Simulation summary

CuLaMgAsP [Cm] was studied in PBEsol, where its lattice parameter a equals 7.242 Å, its unit-cell parameter b equals 12.55 Å, its c lattice constant equals 6.904 Å, its ρ equals 5.283 g/cc, its mean NN distance equals 2.581 Å and its β angle of the conventional unit cell equals 90.13 degrees.

Sn2Si5C [I-4] (+2.4% biaxial strain in the (001) plane) was studied in r2SCAN, where its lattice parameter a equals 5.615 Å, its c lattice constant equals 10.33 Å, its ρ equals 3.975 g/cc, its mean NN distance equals 2.176 Å, its minimum distance from Si to its nearest neighbors equals 1.957 Å and its largest Si–ligand distance in the first coordination shell equals 2.373 Å.

Within r2SCAN, Nb6Co [I4/mmm] is found to have a lattice parameter a of 3.249 Å, a c lattice constant of 22.32 Å, a ρ of 8.690 g/cc, a mean NN distance of 2.770 Å, a minimum distance from Co to its nearest neighbors of 2.713 Å and a largest Co–ligand distance in the first coordination shell of 2.713 Å.

Within r2SCAN, Fe6C3N2 [R-3m] (at 2 GPa) is found to have a lattice parameter a of 3.164 Å, a c lattice constant of 34.15 Å, a ρ of 6.714 g/cc, a mean NN distance of 1.826 Å, a minimum distance from C to its nearest neighbors of 1.828 Å and a largest C–ligand distance in the first coordination shell of 1.996 Å.

NbTaN2 [P-3m1] (+1.5% biaxial strain in the (11-20) plane) was studied in r2SCAN, where its lattice parameter a equals 2.944 Å, its c lattice constant equals 5.956 Å, its ρ equals 11.36 g/cc, its mean NN distance equals 2.237 Å, its minimum distance from Nb to its nearest neighbors equals 2.271 Å and its largest Nb–ligand distance in the first coordination shell equals 2.281 Å.

WMgSe4 [P2/c] was studied in PBEsol, where its lattice parameter a equals 5.827 Å, its unit-cell parameter b equals 7.592 Å, its c lattice constant equals 6.264 Å, its ρ equals 6.280 g/cc, its mean NN distance equals 2.456 Å and its β angle of the conventional unit cell equals 90.30 degrees.

Within rev-vdW-DF2, CrAsSe4 [C2/m] (spins parallel) is found to have a lattice parameter a of 12.59 Å, a unit-cell parameter b of 3.617 Å, a c lattice constant of 6.471 Å, a ρ of 5.779 g/cc and a mean NN distance of 2.501 Å.

Within HSE06, Ga4InP4Sb [Imm2] (+1% biaxial strain in the (001) plane) is found to have a lattice parameter a of 4.029 Å, a unit-cell parameter b of 20.42 Å, a c lattice constant of 5.592 Å, a ρ of 4.614 g/cc, a mean NN distance of 2.420 Å and a minimum distance from Sb to its nearest neighbors of 2.634 Å.

ScNi2Pt2Au [Imm2] (+0.8% biaxial strain in the (001) plane) was studied in r2SCAN, where its lattice parameter a equals 4.903 Å, its unit-cell parameter b equals 5.334 Å, its c lattice constant equals 6.908 Å, its ρ equals 13.78 g/cc, its mean NN distance equals 2.592 Å and its minimum distance from Sc to its nearest neighbors equals 2.876 Å.

Ge2SiN4 [I-42d] (-1% uniaxial strain along [001]) was studied in HSE06, where its lattice parameter a equals 6.731 Å, its c lattice constant equals 6.525 Å, its ρ equals 5.153 g/cc, its mean NN distance equals 1.765 Å, its minimum distance from Ge to its nearest neighbors equals 1.840 Å and its largest Ge–ligand distance in the first coordination shell equals 1.842 Å.

Within r2SCAN, Ga2AlZn3Au6Sr3 [F222] is found to have a lattice parameter a of 6.187 Å, a unit-cell parameter b of 11.32 Å, a c lattice constant of 18.45 Å, a ρ of 9.288 g/cc, a mean NN distance of 2.748 Å and a minimum distance from Zn to its nearest neighbors of 2.597 Å.

titanium trisulfide (TiS3) [P21/m] was studied in HSE06+D3, where its lattice parameter a equals 4.945 Å, its unit-cell parameter b equals 3.378 Å, its c lattice constant equals 8.902 Å, its ρ equals 3.241 g/cc, its mean NN distance equals 2.226 Å and its β angle of the conventional unit cell equals 96.92 degrees. Experimentally, it has a = 4.973, b = 3.405, c = 8.815 Å (powder XRD at room temperature, on the paper's own axes) and a density of 3.22 g/cm³ (pycnometry).

Within r2SCAN, α-niobium subcarbide [Pnma] is found to have a lattice parameter a of 10.97 Å, a unit-cell parameter b of 3.092 Å, a c lattice constant of 4.975 Å, a ρ of 7.787 g/cc and a mean NN distance of 2.179 Å. Experiment gives Nb2C (hexagonal) a density of 7.8 g/cm³ (298 K).

InBi3S6 [R3m] was studied in r2SCAN+D3(BJ), where its lattice parameter a equals 3.957 Å, its c lattice constant equals 55.54 Å, its ρ equals 6.179 g/cc, its mean NN distance equals 2.717 Å, its minimum distance from In to its nearest neighbors equals 2.554 Å and its largest In–ligand distance in the first coordination shell equals 2.845 Å.

Fe6BSi2 [P-62m] was studied in r2SCAN, where its lattice parameter a equals 6.154 Å, its c lattice constant equals 2.937 Å, its ρ equals 6.930 g/cc and its mean NN distance equals 2.248 Å.

Sn3Ge4SeTe6 [C2/m] was studied in r2SCAN, where its lattice parameter a equals 13.84 Å, its unit-cell parameter b equals 6.112 Å, its c lattice constant equals 9.623 Å, its ρ equals 6.146 g/cc, its mean NN distance equals 2.893 Å and its β angle of the conventional unit cell equals 98.09 degrees.

Ge3SeTe2 [Pmmn] (-1.2% uniaxial strain along [100]) was studied in r2SCAN, where its lattice parameter a equals 4.106 Å, its unit-cell parameter b equals 12.50 Å, its c lattice constant equals 5.987 Å, its ρ equals 5.964 g/cc, its mean NN distance equals 2.764 Å and its minimum distance from Te to its nearest neighbors equals 2.884 Å.

beta-digallium triselenide was studied in r2SCAN, where its lattice parameter a equals 6.721 Å, its unit-cell parameter b equals 11.81 Å, its c lattice constant equals 6.691 Å, its ρ equals 4.969 g/cc, its mean NN distance equals 2.386 Å and its β angle of the conventional unit cell equals 108.6 degrees. Experimentally, it has a = 6.661, b = 11.652, c = 6.649 Å (X-ray powder diffraction, on the paper's own axes).

Within PBEsol, TaCo6Ti5 [Cmmm] (at 5 GPa) is found to have a lattice parameter a of 4.120 Å, a unit-cell parameter b of 12.37 Å, a c lattice constant of 5.905 Å, a ρ of 8.543 g/cc, a mean NN distance of 2.513 Å and a minimum distance from Ti to its nearest neighbors of 2.504 Å.

Pd6ZrLa [P4/mmm] was studied in r2SCAN, where its lattice parameter a equals 4.097 Å, its c lattice constant equals 8.226 Å, its ρ equals 10.45 g/cc, its mean NN distance equals 2.831 Å, its minimum distance from Zr to its nearest neighbors equals 2.809 Å and its largest Zr–ligand distance in the first coordination shell equals 2.897 Å.

Within r2SCAN, IrHf2Si2 [C2/m] (at 2 GPa) is found to have a lattice parameter a of 9.989 Å, a unit-cell parameter b of 3.951 Å, a c lattice constant of 9.354 Å, a ρ of 12.39 g/cc, a mean NN distance of 2.507 Å and a minimum distance from Hf to its nearest neighbors of 2.672 Å.

Within r2SCAN, PtPd2Yb [P4/mmm] (-0.8% biaxial strain in the (001) plane) is found to have a lattice parameter a of 4.070 Å, a ρ of 14.36 g/cc, a largest Yb–ligand distance in the first coordination shell of 2.878 Å and an ε_⊥ (normal to the (001) plane) of 0.969 %.

strontium pyrotantalate (Sr2Ta2O7) [Cmc21] was studied in r2SCAN, where its lattice parameter a equals 3.965 Å, its unit-cell parameter b equals 27.36 Å, its c lattice constant equals 5.711 Å, its ρ equals 6.960 g/cc, its mean NN distance equals 2.044 Å and its minimum distance from O to its nearest neighbors equals 1.864 Å. In the lab, it shows a = 3.94, b = 27.15, c = 5.692 Å (diffraction, on the paper's own axes).

ZrAl2BaO6 [P21/c] (at 2.5 GPa) was studied in r2SCAN, where its lattice parameter a equals 5.475 Å, its unit-cell parameter b equals 5.169 Å, its c lattice constant equals 10.50 Å, its ρ equals 4.688 g/cc, its mean NN distance equals 1.861 Å and its minimum distance from Zr to its nearest neighbors equals 2.001 Å.